DFT results

crystal; symmetry; method; theoretical min. direct gap [eV]; expt.
GaP (gallium monophosphide); P63/mmc; HSE06; 1.556; GaP (F-43m): smallest direct gap 2.78 eV (E0 end point of the alloy series)